wurtzite ZnO in P6_3mc, uniaxial [1-100] strain of -1% by LDA → hole mass (harmonic mean over directions) 0.440 m_e, energy relative to the unstrained cell 0.413 meV/atom, uniaxial stress, positive in tension -1.188 GPa [measured: unstrained ZnO (P63mc): hole mass 0.59 m_e (overall value)]
Ti3SiC4 in P-43m by GGA-PBEsol → electron effective mass 0.76 m_e
rutile SnO2, shear strain of +1.2% between the [001] and [100] directions by MACE-MPA-0 (machine-learned potential) → energy relative to the unstrained cell 0.483 meV/atom, shear stress 1.032 GPa
GaNO4 in I-4 by LDA → volume 11 Å³/atom
GaSe, 2D slab by PET-OMAD-S (machine-learned potential) → lowest optical phonon at the zone centre (negative if imaginary) 49.05 cm⁻¹
Cu2PbSnTe4 in I-4 by GGA-PBE (remark: doubtful: it includes the strain energy of another functional's geometry) → formation energy -0.1 eV/atom
TiCoSi in P-62m, uniaxial [1-100] strain of -3% by MACE-MPA-0 (machine-learned potential) → volume 13 Å³/atom
AuCu2Sn in P-6m2 by GGA-PBEsol → lattice constant a 4.056 Å, lattice constant c 4.850 Å, density 10.64 g/cm³, mean distance to the nearest neighbour 2.526 Å
RhCu2 in I4/mmm by LDA → density of states within about 0.2 eV of the Fermi level 1.086 states/eV per atom, mean Fermi velocity 3.101 10⁵ m/s
AgInOS in P3m1 by GGA-PBEsol → volume 19 Å³/atom
Pb2Si in Imm2 by GGA-PBE → formation energy 0.4 eV/atom
InGaAl2Sb4 in P-4m2 by GW (G₀W₀@PBE) → calculated smallest direct gap 0.841 eV
CsH in Pm-3m by GGA-PBEsol → shear modulus (Hill average) 11.69 GPa, Young's modulus (Hill average) 27.72 GPa, elastic constant C11 44.85 GPa, elastic constant C12 -0.39 GPa, elastic constant C44 7.26 GPa
Sn2GeSi3N8 in Pm by mBJ (remark: doubtful) → hole mass (harmonic mean over directions) 2.468 m_e
Ge4SSe2Te in Pm by rev-vdW-DF2 → calculated band gap 0.6 eV
SiC in R3m by GGA-PBEsol → volume 10 Å³/atom [measured: SiC (P3m1): volume 10.35 Å³/atom (diffraction)]